Calculated properties

Al2InScN4 (P-42m), at the lattice parameters of ScGaAl2N4
functional: DFT (PBE)
calculated smallest direct gap: 2.973 eV

Ga2InAlSb4 (P-4m2), ε_biax = -1.5% in the (100) plane
functional: r2SCAN meta-GGA
calculated smallest direct gap: 0.247 eV

ReSr3H7 (P63/mmc)
functional: WC
calculated smallest direct gap: 0.929 eV

Sc2GeSiO7 (Cm), +1.6% biaxial strain in (001), no Poisson relaxation
functional: r²SCAN+rVV10
calculated smallest direct gap: 5.030 eV

wurtzite aluminum antimonide, -1.5% strain applied along the [0001] axis
functional: GW (G0W0 from PBE)
calculated smallest direct gap: 1.410 eV
measured: unstrained AlSb (cubic): smallest direct gap 2.3 eV (4.2 K, at the Γ point)

SiC4 (R3m), +2% biaxial strain in the (0001) plane
functional: vdW-DF-cx
calculated smallest direct gap: 2.872 eV

4H-SiC (P63mc), +2% biaxial strain in the (11-20) plane
functional: r2SCAN meta-GGA
calculated smallest direct gap: 3.573 eV
measured: unstrained SiC (3C, F-43m): smallest direct gap 5.8 eV (X5v-X1c critical point transition, assigned with band calculation, reflectivity)

AlGa2N3 (Cm)
functional: DFT (PBEsol)
calculated smallest direct gap: 2.361 eV
measured: AlGa2N3 (alloy, P63mc): band gap 4.09 eV (film, photoluminescence peak)

In3BN4 (P3m1)
functional: GW (G0W0 from PBE)
calculated smallest direct gap: 0.503 eV

boron nitride (F-43m), ε = +2.4% along [110], all other strain components zero
functional: HSE06 hybrid DFT
calculated smallest direct gap: 10.10 eV
measured: BN (hexagonal (layered), P63/mmc): smallest direct gap 6.42 eV (film, 300 K, photocurrent excitation spectroscopy)

LuAlS3 (C2/m)
functional: PBE0@PBE
calculated smallest direct gap: 3.616 eV

HfSc2MgO6 (P-3m1)
functional: HSE03
calculated smallest direct gap: 4.812 eV

LaAlH6 (R-3m), +1% biaxial strain in the (0001) plane
functional: HSE06 hybrid DFT
calculated smallest direct gap: 4.129 eV

SnCdO2 (I4mm), at the lattice parameters of CuSnO2
functional: DFT-LDA
calculated smallest direct gap: 0.992 eV

SiSn (Imm2), +2.4% biaxial strain in the (001) plane
functional: HSEsol
calculated smallest direct gap: 0.181 eV

Sn2Li2O5 (Ccc2), +1.5% strain applied along the [010] axis
functional: HSE06@PBE
calculated smallest direct gap: 3.543 eV